Computed values

| Compound | Symmetry | Case | experimental value | Method | Remark | Result |
|---|---|---|---|---|---|---|
| InAgCu2Sn8 | I4/mmm | - | - | MACE-MPA-0 (machine-learned potential) | - | bulk modulus B 50 GPa |
| InBr2I | C2/m | - | - | TASK | doubtful | hole conductivity effective mass (directional harmonic mean) 0.737 m0 |
| Ag2SCl6 | C2/m | - | - | GGA-PBEsol | - | orientationally averaged electronic relative permittivity εr,∞ 5.684; long-wavelength index of refraction (isotropic average) 2.384 |
| Sr2AlAsO6 | Fm-3m | - | - | r2SCAN+D3(BJ)-ATM | without LO-TO splitting | top zone-centre optical mode 807 cm^-1 |
| Rb2CdCl2Br2 | I4/mmm | - | - | SOGGA | - | C33 35.11 GPa; C44 4.20 GPa; VRH Poisson's ratio 0.326; aggregate compressional wave velocity VP 2.849 km s⁻¹; speed of sound (shear waves, polycrystal) 1.446 km s⁻¹; Debye temperature from elastic constants 151.5 K |
| BaRuAs | P4/nmm | biaxial ε∥ = +1%, (001) plane | - | SCAN | - | density of states within about 0.2 eV of the Fermi energy 0.595 states/eV per atom |
| MgZn3Y2Si4 | Fmmm | - | - | r²SCAN | - | average bond length from Zn to its 8 closest atoms 2.713 Å |
| Cs2TiSe3 | Cmcm | -2% biaxial strain in the (010) plane | - | PET-MAD-S 1.6 (machine-learned potential) | - | strain energy Es 3.966 meV per atom; average in-plane stress (tensile positive) -0.926 GPa |
| Ru2CuAl3 | P4/mmm | - | - | OFR2 | - | formation enthalpy -0.57 eV atom⁻¹ |
| InGaN2 | R3m | biaxial ε∥ = +1%, (0001) plane | In0.5Ga0.5N (alloy, wurtzite, P63mc): band gap = 1.75 eV (film, 295 K, optical absorption) | r2SCAN0 | - | theoretical direct band gap 2.134 eV |
| Ca4PI5 | C2/m | - | - | HSE | - | theoretical band gap 3.00 eV |
| PtCu3 | Cmmm | in the unit cell of PtPd3 | - | HISS | - | density of states within about 0.2 eV of the Fermi energy 0.254 states/eV per atom; average band velocity magnitude at EF 9.661 10⁵ m/s |
| Ga3Sb3Te4Se2 | P-1 | - | - | N12 | - | formation enthalpy -0.13 eV atom⁻¹ |
| Ti2TaNbRu4 | P4/mmm | - | - | r²SCAN | - | density of states within about 0.2 eV of the Fermi energy 0.904 states/eV per atom |
| Ta2WTi | Fm-3m | in the unit cell of Ta2WRu | - | HSE | - | density of states within about 0.2 eV of the Fermi energy 1.102 states/eV per atom |
| SrMgSi | P42/mmc | - | - | LDA | - | mean atomic volume 28.3 Å^3/atom |
| Ti2NbV2Fe | C2/m | - | - | r²SCAN | - | average bond length from V to its 12 closest atoms 2.734 Å; average bond length from Nb to its 12 closest atoms 2.736 Å |
| Zr2GeN | P6_3/mmc | - | - | MS-PBEl | - | density of states within about 0.2 eV of the Fermi energy 0.396 states/eV per atom |
| Mg4CuZn | I422 | - | - | r²SCAN | - | resistivity ρ at 300 K 5.6 μΩ·cm |
| MgFeO4 | Pnc2 | in the unit cell of MgRuO4 | - | HSE | doubtful: it relaxed to a cell whose proportions differ from the given one's by over 8% | largest single-site spin moment (m_max) 2.475 μ_B |
| Ta2VN3 | P-62c | - | - | HSE | - | density of states within about 0.4 eV of the Fermi energy 0.143 states/eV per atom; isotropic shear modulus μ (Hill approximation) 196.2 GPa; Hill-averaged Young's modulus 489.4 GPa; C11 562.9 GPa; C12 234.6 GPa; C13 149.7 GPa |
| SrIn2O4 | Pnma | -2% biaxial strain in the (010) plane | unstrained SrIn2O4 (Pnma): static permittivity = 11.2 (polycrystal, infrared reflectivity) | GGA-PBEsol | - | total (electronic + ionic) dielectric constant 13.8 |
| SrSbH | R3m | - | - | B3PW91 | - | theoretical band gap 1.32 eV |
| FeGa | Pm-3m | in the unit cell of FeAl | - | SCAN | - | density of states within about 0.2 eV of the Fermi energy 0.947 states/eV per atom; average band velocity magnitude at EF 3.780 10⁵ m/s; near-EF spin polarization -63.73 %; largest single-site spin moment (m_max) 2.092 μ_B |
| MgCd2S3 | Immm | shear strain of +4.5% between the [010] and [001] directions | - | PET-OMat-S (machine-learned potential) | - | strain energy Es 4.595 meV per atom; shear stress 1.666 GPa |
| Na2GeN2 | I4/mmm | biaxial ε∥ = -0.75%, (100) plane | - | HSE | - | mean atomic volume 16.3 Å^3/atom |
| Ba2SiGeSe6 | C2 | - | - | MACE-MPA-0+D3(BJ) (machine-learned potential) | - | mean atomic volume 29.2 Å^3/atom |
| Tl2Ga2Se3Te | R3m | +0.8% biaxial strain in the (0001) plane | - | r2SCAN+D3(BJ) | - | mean atomic volume 29.3 Å^3/atom |
| AgCu5 | P4/mmm | pressure: 10 GPa | - | BEEF-vdW | - | density of states within about 0.2 eV of the Fermi energy 0.295 states/eV per atom |
| In2Ga2AsSbP2 | Pm | - | - | PET-OMat-S (machine-learned potential) | - | aggregate compressional wave velocity VP 4.417 km s⁻¹; speed of sound (shear waves, polycrystal) 2.515 km s⁻¹; Debye temperature from elastic constants 279.2 K |
| LuInSe2 | R3m | - | - | r²SCAN | without LO-TO splitting | top zone-centre optical mode 168 cm^-1 |
| WSn3S3Se5 | P3m1 | - | - | rVV10 | without LO-TO splitting | top zone-centre optical mode 309 cm^-1 |